Formula	Symmetry	System	Theory	Remark	Result	expt.
Cd6SSe2Te3	P3m1, #156	-	Stillinger-Weber (force field)	without LO-TO splitting	highest zone-center phonon 341 cm⁻¹	-
zinc-blende ZnSe	-	-	revPBE	-	shear modulus (Hill average) 19.21 GPa; Young's modulus (Hill average) 50.33 GPa; elastic constant C44 26.38 GPa	shear modulus = 29.1 GPa, Young's modulus = 70 GPa (CVD material), C44 = 44.05 GPa (single crystal)
MoNbN2	P-3m1, #164	at the lattice parameters of VMoN2	r2SCAN meta-GGA	-	density of states within about 0.4 eV of the Fermi level 0.359 states/eV per atom	-
Mo4S3Se2Te3	Pm	+1% biaxial strain in the (001) plane	PBE+D3(BJ)	-	calculated band gap 0.52 eV	-
Ge3Ti5C5Sn3	P3m1	-	DFT-LDA	-	density of states within about 0.4 eV of the Fermi level 0.557 states/eV per atom	-
In3GaO6	R3	-	GLLB-SC	doubtful	hole mass (harmonic mean over directions) 2.061 m_e	-
AlZr3N	Cmcm, #63	-	GGA-PBE	-	density of states within about 0.2 eV of the Fermi level 0.601 states/eV per atom	-
ZnMg3S2Se2	P3m1, #156	-	mBJ	-	calculated band gap 3.55 eV	-
VHfN2	P4/mmm, #123	-	WC	doubtful	magnetic moment 0.23 μB per atom	-
TiSiC2	R3m, #160	under uniaxial strain of -0.8% in the [0001] direction	PET-OMAD-S (machine-learned potential)	without LO-TO splitting	highest zone-center phonon 750 cm⁻¹	-
SnSi2	P-3m1, #164	-	GFN1-xTB (tight binding)	-	volume 25.0 Å³ per atom	-
B6P5As	Cm	-	GFN1-xTB (tight binding)	-	volume 12.1 Å³ per atom	-